Calculations on YScAl3N5 (Imm2) with GGA-PBE yield a harmonic average of the effective mass of holes over crystal directions of 0.404 m₀.
In experiments on InCuSe2 (I-42d), the ionisation energy is 5.65 eV (single crystal, (011) face, photoelectron spectroscopy). Calculations on InCuSe2(11-20) surface (No. 160) (d_slab = 4.1 Å) with r2SCAN meta-GGA yield an E_vac − E_VBM of 5.41 eV.
Experimentally, CdZn3O4 (alloy, P63mc) has a band gap of 2.46 eV (film, near-band-edge luminescence). Calculations on CdZn3O4 (Cm) with PBE0@PBE yield a calculated energy gap of 2.67 eV.
Calculations on TlBaSiH(11-20) surface (No. 156) (d_slab = 9.0 Å) with GGA-PBEsol yield a calculated energy gap of 0.44 eV.
With SCAN, we obtain for Pt4GeSi (No. 12) a near-Fermi-level density of states (DOS, window half-width ≈ 0.4 eV) of 0.259 states/eV per atom.
With DFT-LDA, we obtain for the (100) surface of Ru3Pt (Imm2) (5.4 Å film) a near-Fermi-level density of states (DOS, window half-width ≈ 0.2 eV) of 1.518 states/eV per atom.
Calculations on SnCuAg2 (No. 31) with GGA-PBEsol yield a V/N of 16.8 Å^3/atom.
With BLYP, we obtain for the (11-20) surface of Cd2SeTe (P3m1) (8.9 Å film) (remark: doubtful: it includes the strain energy of another functional's geometry) a surface energy σ of 0.08 J/m^2.
In experiments on SrTe (Fm-3m), the electron affinity is 2.4 eV (temperature dependence of conductivity and thermionic emission). With RPBE, we obtain for rock-salt SrTe(110) surface (No. 225) (d_slab = 4.8 Å) an electron affinity χ of 2.29 eV.
In the lab, bulk LiNbO3 (trigonal, R3c) shows a band gap of 4.2 eV (single crystal). Calculations on the (11-20) surface of ferroelectric LiNbO3 (R3c) (7.7 Å film) with r2SCAN meta-GGA yield a calculated energy gap of 3.30 eV.
Calculations on a substitutional strontium impurity at the sodium site in NaH (No. 139) (+1% (001) epitaxial strain, dopant fraction 1/16) with GGA-PBEsol (remark: doubtful) yield a net spin magnetic moment per cell of 1.001 μ_B.
With GGA-PBE, we obtain for Li2TaNbO6 (R3) a V/N of 10.8 Å^3/atom.